Computed values

## Ti2Ag (space group I4/mmm)
DFT (PBE) results
heat of formation: -0.07 eV/atom
experimental value: formation enthalpy -6.901 kJ/mol (powder, direct synthesis calorimetry)

## ordered In0.25Ga0.25Al0.5 (space group Pm, #6)
PET-OMat-S (machine-learned potential) results
heat of formation: 0.12 eV/atom

## KRb3Bi8 (space group P-4m2)
DFT (PBEsol) results
heat of formation: -0.32 eV/atom

## HfSiO4 (space group I41/amd)
DFT (PBEsol) results
heat of formation: -3.32 eV/atom
experimental value: formation enthalpy -2050.6 kJ/mol (hafnon (zircon structure), 298 K, drop solution calorimetry)

## In2AlGa2As5 (space group P1, #1)
MACE-MPA-0 (machine-learned potential) results
heat of formation: -0.32 eV/atom

## Cs2Sn4Cl5Br5 (space group Cm, #8)
PET-OMat-S (machine-learned potential) results
heat of formation: -1.34 eV/atom

## zinc-blende CdS (space group F-43m)
PET-OMat-S (machine-learned potential) results
heat of formation: -0.65 eV/atom
experimental value: formation enthalpy -147.6 kJ/mol, or -0.7651 eV/atom (powder, 298 K, oxide melt drop solution calorimetry)

## Li4TeSeO8 (space group Amm2, #38)
PBE+D3(BJ) results
remark: doubtful: it includes the strain energy of another functional's geometry
heat of formation: -1.38 eV/atom

## ordered Sn0.5Ge0.5O2 (space group C2, #5)
revPBE results
heat of formation: -1.35 eV/atom

## Pb3ZrHf2O9 (space group Amm2)
MACE-MPA-0+D3(BJ) (machine-learned potential) results
heat of formation: -2.74 eV/atom

## Mg2CdZn3O6 (space group Cm, #8)
SevenNet-l3i5 (machine-learned potential) results
heat of formation: -1.74 eV/atom

## AgCuAu2Sn2 (space group Cmcm)
PET-OMat-S (machine-learned potential) results
heat of formation: -0.10 eV/atom

## HfSeTe (space group P3m1, #156)
DFT (PBE) results
remark: doubtful: it includes the strain energy of another functional's geometry
heat of formation: -1.08 eV/atom

## GeBi2Te4 (space group R-3m, #166), sheet, number of layers: 1
SevenNet-l3i5 (machine-learned potential) results
remark: doubtful: it includes the strain energy of another functional's geometry
heat of formation: -0.19 eV/atom

## ordered PdGe0.5Si0.5 (space group Pmn21, #31)
MACE-MPA-0 (machine-learned potential) results
heat of formation: -0.50 eV/atom

## ordered RuGe0.5Si0.5 (space group P4/mmm, #123)
DFT (r2SCAN) results
remark: doubtful: it includes the strain energy of another functional's geometry
heat of formation: -0.41 eV/atom

## 2H-SiC (space group P63mc, #186)
rSCAN results
remark: doubtful: it includes the strain energy of another functional's geometry
heat of formation: -0.35 eV/atom
experimental value: SiC (β, cubic, F-43m): formation enthalpy -65.3 kJ/mol (298 K)

## ordered InAs0.4Sb0.6 (space group I-4m2, #119)
DFT (PBE) results
heat of formation: -0.15 eV/atom

## HfC (space group P63mc, #186)
DFT (PBE) results
remark: doubtful: it includes the strain energy of another functional's geometry
heat of formation: -0.40 eV/atom
experimental value: HfC (B1, Fm-3m): formation enthalpy -230.3 kJ/mol (298 K)

## TaNbP2O10 (space group P4mm, #99)
r2SCAN+rVV10 results
remark: doubtful: it includes the strain energy of another functional's geometry
heat of formation: -2.78 eV/atom

## InS (space group P63/mmc), sheet, 1 layer
PBE+D3(BJ) results
heat of formation: -0.54 eV/atom

## Y2C2IBr (space group Cm, #8)
DFT-LDA results
remark: doubtful: it includes the strain energy of another functional's geometry
heat of formation: -1.18 eV/atom

## In6AlGaN8 (space group Cm, #8)
PET-OMat-S (machine-learned potential) results
heat of formation: 0.10 eV/atom

## Ti2AlGaO6 (space group R3, #146)
vdW-DF2 results
remark: doubtful: it includes the strain energy of another functional's geometry
heat of formation: -2.89 eV/atom

## SnBiSbTe4 (space group R3m, #160), sheet, number of layers: 1
r2SCAN+rVV10 results
remark: doubtful: it includes the strain energy of another functional's geometry
heat of formation: -0.18 eV/atom

## GaAlO3 (space group Pmn21, #31)
MACE-MPA-0 (machine-learned potential) results
heat of formation: -2.52 eV/atom

## HfCoNiSi2 (space group I-4m2, #119)
PET-OMat-S (machine-learned potential) results
heat of formation: -0.74 eV/atom

## Pb8SeS3Te4 (space group R-3m, #166)
r2SCAN+rVV10 results
remark: doubtful: it includes the strain energy of another functional's geometry
heat of formation: -0.59 eV/atom

## Ru2Rh3Co3 (space group P3m1)
DFT (PBEsol) results
heat of formation: 0.09 eV/atom

## Sn5Si4C3 (space group Cm)
SCAN results
remark: doubtful: it includes the strain energy of another functional's geometry
heat of formation: 0.55 eV/atom

## CaMgGe (space group F-43m, #216)
WC results
remark: doubtful: it includes the strain energy of another functional's geometry
heat of formation: -0.56 eV/atom

## Pt2Al3 (space group P-3m1, #164)
DFT (PBEsol) results
heat of formation: -0.97 eV/atom
experimental value: formation enthalpy -475 kJ/mol, or -0.9846 eV/atom (quoted from the de Boer and Pretorius compilations)